DFT results

## NaAlTe2 (I-42d), atoms: as cut, against: water
G0W0@r2SCAN results
calculated QP gap at the G0W0 level: 3.77 eV

## Be2SnSiAs4 (I-4)
G0W0@r2SCAN results
calculated QP gap at the G0W0 level: 1.52 eV

## BiSb3Te6 (R-3m)
G0W0@r2SCAN results
calculated QP gap at the G0W0 level: 0.62 eV
expt.: BiSb3Te6 (alloy, R-3m): band gap 0.17 eV (FTIR absorption edge)

## Ga3Al2O6(AsO4) (R-3)
G0W0@r2SCAN results
calculated QP gap at the G0W0 level: 4.81 eV